Computed values

* HfZr3CN3 (P3m1): rSCAN near-Fermi-level density of states (DOS, window half-width ≈ 0.4 eV) 0.250 states/eV per atom
* SiC (P63/mmc), neutral carbon vacancy (V_C), periodic cell with 36 atoms: PBE (remark: doubtful) near-Fermi-level density of states (DOS, window half-width ≈ 0.4 eV) 0.082 states/eV per atom
* ordered In0.25Ga0.25Al0.5N (P-42m), silicon incorporated on the aluminum sublattice (Si_Al), site fraction 1/8: PET-OMat-S (machine-learned potential) substitution energy 0.87 eV
* rock-salt NaCl (Fm-3m), (001) surface, 14.0 Å film: PBE electron affinity χ 1.74 eV [expt.: NaCl (rock salt, Fm-3m): electron affinity = 0.5 eV (single crystal, from lowering of Na work function at Na colloids in NaCl, photoconductivity versus photoemission threshold)]
* ordered W0.5Mo0.5Al5 (P312), tin incorporated on the aluminum sublattice (Sn_Al) (site 5 of 5), site fraction 1/30: PBEsol near-Fermi-level density of states (DOS, window half-width ≈ 0.4 eV) 0.201 states/eV per atom
* CdI2-type SnSe2, free-standing 2D crystal, layer count 2: PBE+D3(BJ) mean NN distance 2.730 Å, vertical height h between the lowest and highest atoms 9.197 Å, average interlayer spacing 6.001 Å
* Fe2Co4Ni, (100) film, about 10 Å thick (on the ordered crystal's own axes), with Ir for the outermost Co: r2SCAN calculated E_g 0.00 eV
* ordered Sn0.5Ge0.5Se2, indium incorporated on the germanium sublattice (In_Ge) in a sheet, x_In = 25%: HSEsol (remark: doubtful: the k-mesh, or the interpolation on it, may be too coarse) VBM depth below vacuum 6.43 eV
* CoFe(11-20) slab (R-3m), 8.7 Å thick layer: PBE net spin moment 2.10 μB per atom
* FeCl2 (R-3m), sheet, 2 layers: LDA near-Fermi-level density of states (DOS, window half-width ≈ 0.2 eV) 0.834 states/eV per atom, spin polarization near E_F -100 %, largest single-site spin moment (m_max) 3.482 μB
* Ti2HfCN2(010) slab (Imm2), 8.7 Å thick layer: PBEsol γ_surf 1.61 J m-2
* MgAl4 (P-1): PBEsol average volume per atom 17.3 Å3/atom
* Rb4Pd3Ni3S8 (C2), aluminum incorporated on the nickel sublattice (Al_Ni) (site 3 of 3), site fraction 1/6: MACE-MPA-0 (machine-learned potential) substitution energy -0.79 eV
* Pt2Si (I4/mmm), (101) surface, 9.8 Å film: LDA (remark: doubtful: it includes the strain energy of another functional's geometry) γ_surf 1.60 J m-2
* TaMoN2(10-10) slab (P-3m1), 5.0 Å thick layer: PBEsol (remark: doubtful) near-Fermi-level density of states (DOS, window half-width ≈ 0.2 eV) 0.380 states/eV per atom
* δ-AuSn, neutral gold vacancy (V_Au), 32-atom host supercell, Au-rich regime: PET-OMAD-S (machine-learned potential) E_f 0.67 eV
* ilmenite KSbO3: RPBE calculated width of the largest electronic gap close to E_F 2.746 eV, calculated energy separation between the highest filled and lowest empty states 2.746 eV
* C, substitutional nitrogen (N_C) in a sheet, site fraction 1/32: PET-OMat-S (machine-learned potential) substitution energy 0.25 eV
* In4GaAlSb6 (Pm), neutral antisite antimony on the indium sublattice (Sb_In) (site 4 of 4), relative to the pure elements, supercell of 24 atoms: r2SCAN (remark: doubtful) E_f 1.66 eV
* spinel Mg2GeO4, neutral magnesium vacancy (V_Mg), periodic cell with 28 atoms: r2SCAN total spin magnetic moment of the cell 2 μB, largest single-site spin moment (m_max) 0.331 μB
* Ga2AlAs3(010) slab (Imm2), 18.3 Å thick layer: PBE electron affinity χ 4.12 eV
* GaAlSe3 (R3c): PET-OMAD-S (machine-learned potential) bulk elastic modulus 76 GPa
* Ti3Co2NiSi3 (Amm2): PET-OMat-S (machine-learned potential) (remark: without LO-TO splitting) highest Γ-point phonon frequency 425 cm⁻¹
* BiSb3Te6 (Cm), sheet, 1 layer: LDA calculated minimum vertical band gap 0.449 eV [expt.: bulk BiSb3Te6 (alloy, R-3m): band gap = 0.17 eV (FTIR absorption edge)]